First-principles data

With MACE-MPA-0 (machine-learned potential), we obtain for tetragonal Ti6IrCo (space group I4/mmm) a bulk elastic modulus of 151 GPa.

With HSE06, we obtain for tetragonal Y2Pd3ZnSi4 (space group P-4m2) (+2% biaxial strain in the (001) plane, other dimensions held) a theoretical energy gap of 0.00 eV.

With r²SCANh, we obtain for Ag2ZnGa2S5 (space group Cm) a theoretical lowest direct band-gap energy E_dir of 1.632 eV.

When BaAl2O4 (P63) is measured, the optical gap is 6.5 eV (roughly, at 10 K, by ultraviolet excitation spectroscopy, on a powder). With r2SCAN, we obtain for hexagonal barium aluminum oxide (space group P6322) (+2.4% biaxial strain in the (0001) plane) a theoretical energy gap of 4.30 eV.